First-principles data

crystal  symmetry  system  method  remark  result  observed
MgCoSb  F-43m  -  PET-OMat-S (machine-learned potential)  without LO-TO splitting  highest phonon wavenumber at q = 0 (without LO–TO splitting) 258 cm-1  -
cinnabar-type CdTe  P3₁21  +1% axial strain along [11̄00] at fixed cross-section  PBEsol  without LO-TO splitting  highest phonon wavenumber at q = 0 (without LO–TO splitting) 167 cm-1  unstrained CdTe (F-43m): highest zone-centre phonon 141 cm⁻¹ (Raman scattering)
Heusler ScCu₂In  Fm3̄m  (001) biaxial strain, ε = -2%  r²SCAN+D3(BJ)-ATM+SOC  -  computed bandgap energy 0.00 eV  -
ScInAl₂N₄  P4̄m2  (100) biaxial strain, ε = -1.2%  PBEsol  -  E_strain 3.841 meV atom⁻¹; ⟨σ∥⟩ (tension positive) -3.959 GPa  -
W₂SO₅  P4mm  -  r2SCAN  doubtful  CBM effective mass 0.31 m0  -
Na₂InGaH₄  Amm2  +2.4% [001] uniaxial strain  PBEsol+D3  -  E_strain 0.984 meV atom⁻¹; uniaxial stress (+ tensile, − compressive) 0.833 GPa  -
Nb₂Ru  I4/mmm  -  PET-OMAD-S (machine-learned potential)  -  c44 62.93 GPa; polycrystalline Poisson's ratio ν (Hill average) 0.375; vL (polycrystal) 5.355 km s⁻¹; transverse acoustic velocity vT in polycrystalline form 2.394 km s⁻¹; θD from the mean sound velocity 317.7 K  -
2H-VSe₂  -  -  rVV10  -  minimum optical phonon frequency ω_min at the Γ point (imaginary modes negative) 21.74 cm-1  -